* CsRb2MnO4 [I-4], on the lattice of CsRb2ReO4: HLE17 largest on-site spin moment 1.772 Bohr magnetons
* Ba2MnTeO6 [Fm-3m], -1.5% biaxial strain in the (001) plane: PBE0 (remark: not the ground state) largest on-site spin moment 4.394 Bohr magnetons, strain energy per atom 4.059 meV per atom, mean in-plane stress (negative in compression) -3.236 GPa [measured: unstrained Ba2MnTeO6 (Fm-3m): ordered moment = 4.34 μB (for Mn, 2.1 K, neutron powder diffraction)]